Computed values

The (100) facet of Ni₃Fe (Pmmn) (6.0 Å thick) was studied in PBEsol, where its net magnetic moment equals 1.2 μB/atom. The (100) facet of FeAlF₅ (Immm) (9.0 Å thick) was studied in PBE, where its net magnetic moment equals 0.6 μB/atom. A 2D form of α-TiCl₃ (3 monolayers) was studied in PBE+D3(BJ), where its net magnetic moment equals 0.2 μB/atom. Within PBEsol, the (010) surface of FeNiB2 (Pmc21) (7.8 Å film) is found to have a net magnetic moment of 0.3 μB/atom. Within WC, MgFeF4 (Cmmm) is found to have a net magnetic moment of 0.7 μB/atom. The (110) facet of MnCuCdAl (P4mm) (4.0 Å thick) was studied in LDA, where its net magnetic moment equals 0.9 μB/atom. Within PBEsol, alpha-FeSO₄ is found to have a net magnetic moment of 0.7 μB/atom. Within PBE, a (111) film of Fe3Pt (about 9 Å thick, with Os for the outermost Fe) is found to have a net magnetic moment of 0.9 μB/atom. The (110) facet of ZrMnAuIn (P4mm) (7.4 Å thick) was studied in PBE, where its net magnetic moment equals 0.8 μB/atom. Within PBEsol, Fe₅CoRhPd₃ (P4mm) is found to have a net magnetic moment of 1.8 μB/atom. Within LAK, Fe₆Co₄NiPd (I4/mmm) is found to have a net magnetic moment of 2.2 μB/atom. Ca₂CrReO₆ (Fm-3m) was studied in PBE (remark: doubtful), where its net magnetic moment equals 0.1 μB/atom. Mg₃NiO₄ (Pm-3m) was studied in PBE (remark: not the ground state; doubtful), where its net magnetic moment equals 0.2 μB/atom. The (001) facet of β-MnO₂ (P4₂/mnm) (5.8 Å thick) was studied in PBE (remark: not the ground state), where its net magnetic moment equals 1.0 μB/atom. L12 PdNi₃ was studied in AM05, where its net magnetic moment equals 0.6 μB/atom. In the lab, Ni0.75Pd0.25 (alloy, Fm-3m) shows a saturation moment per atom of 0.59 μB. Within PBE, the (110) facet of CoPtAl₂ (P4/mmm) (4.2 Å thick) is found to have a net magnetic moment of 0.1 μB/atom. SrEuSi₄ (I-4m2) was studied in PBEsol, where its net magnetic moment equals 1.1 μB/atom. Within rev-vdW-DF2, Co₄Cu₇Si (P-43m) is found to have a net magnetic moment of 0.3 μB/atom. Within PBEsol, the (0001) facet of A-Gd₂O₃ (17.3 Å thick) is found to have a net magnetic moment of 2.8 μB/atom. The (110) facet of Fe₂PtNi (Pmmm) (6.4 Å thick) was studied in PBE, where its net magnetic moment equals 1.7 μB/atom. Within PBE, the (010) facet of CsCrCl₃ (C2/m) (14.2 Å thick) (remark: not the ground state) is found to have a net magnetic moment of 0.8 μB/atom. Within PBE, K₂ReI₄Cl₂ (I4/mmm) is found to have a net magnetic moment of 0.3 μB/atom. Within PBE, CrNbS₄ (Cm) is found to have a net magnetic moment of 0.1 μB/atom. The (100) facet of Sr₂CoReO₆ (I4/m) (8.4 Å thick) was studied in PBE+U (remark: not the ground state; doubtful), where its net magnetic moment equals 0.3 μB/atom.